Computed values

Formula & Space group & Case & Theory & Remark & Cell volume per atom [Å³/atom] & experiment \\
\hline
NiCuAg2 & C2/m & - & PBEsol & - & 13.8 & - \\
triclinic Br5CdClIrRb & P1 & - & MACE-MPA-0+D3(BJ) (machine-learned potential) & - & 33.4 & - \\
rhombohedral MgPb3Se2Te2 & R3m & biaxial ε∥ = +1%, (10-10) plane & r²SCAN & - & 30.3 & - \\
rhombohedral Br6KNaPb2 & R3 & - & BEEF-vdW & - & 37.9 & - \\
Ti2Sn & P63/mmc & - & PET-MAD-S 1.6 (machine-learned potential) & - & 18.2 & volume 17.81 Å³/atom (diffraction) \\
rhombohedral Se6SiSn2 & R-3 & - & rVV10 & - & 25.4 & - \\
Cd3SbClI2 & Pm & - & HSE12s & - & 39.4 & - \\
triclinic Br3ClCsCu2Tl & P1 & biaxial ε∥ = -2.4%, (001) plane & PBEsol & - & 32.3 & - \\
hexagonal GeZr & P6_3/mmc & - & PBEsol & - & 19.8 & - \\
HfZr3V4N4 & I4mm & - & r²SCAN & - & 12.7 & - \\
monoclinic ordered In2S0.5Se0.5 & C2/m & - & PET-OMAD-S (machine-learned potential) & - & 25.6 & - \\
trigonal C4GeHfTi2 & P3m1 & - & PET-OMat-S (machine-learned potential) & - & 13.6 & - \\
ScZrFeCo & P4mm & - & PBEsol & - & 15.0 & - \\
cubic BiKNaRb & F-43m & - & MACE-MPA-0 (machine-learned potential) & - & 36.9 & - \\
orthorhombic MnO6Pd2Pt & Cmmm & - & PBEsol & - & 11.0 & - \\
YSc2InN4 & I-4m2 & - & r²SCAN & - & 12.6 & - \\
tetragonal Co2HfSi2 & I4/mmm & biaxial ε∥ = +0.75%, (100) plane & r²SCAN+rVV10 & - & 13.1 & - \\
tetragonal BiCa2K2Sb & P4mm & - & HSE06 & - & 40.2 & - \\
HgMg3Se4 & P-43m & - & r²SCAN-L & - & 27.0 & - \\
Ru & - & - & PBEsol & - & 13.3 & volume 13.55 Å³/atom (diffraction) \\
hexagonal PRhTi & P-62m & - & MACE-MPA-0 (machine-learned potential) & - & 13.8 & - \\
tetragonal Ba2F2Te2Zn & P-4m2 & - & SevenNet-0 (machine-learned potential) & - & 27.5 & - \\
tetragonal Ti4Zn & I4/mmm & - & HSE06 & doubtful: it relaxed to a cell whose proportions differ from the given one's by over 8% & 16.7 & - \\
stannite-type CuInMn2Se4 & I-42m & - & B3LYP & - & 26.4 & - \\
monoclinic ordered Hg0.5Zn0.5S & Cm & - & LDA & - & 21.7 & - \\
rhombohedral B2Ga3Sb5 & R3m & - & r²SCAN & - & 24.4 & - \\
rhombohedral Cd4HgSTe4 & R3m & - & Stillinger-Weber (force field) & - & 31.9 & - \\
tetragonal CoGa2Se4 & I-42m & biaxial ε∥ = +0.75%, (001) plane & r²SCAN+rVV10 & - & 23.5 & - \\
monoclinic Al2N2Zr & C2/m & - & r²SCAN+D3(BJ) & - & 11.5 & - \\
orthorhombic PtRh & Pmmn & - & vdW-DF-cx & - & 14.4 & - \\
Ti2CuAl3 & Cmmm & - & r²SCAN & - & 15.0 & - \\
tetragonal Al2RhRu3Ti2 & P4/mmm & - & LDA & - & 13.4 & - \\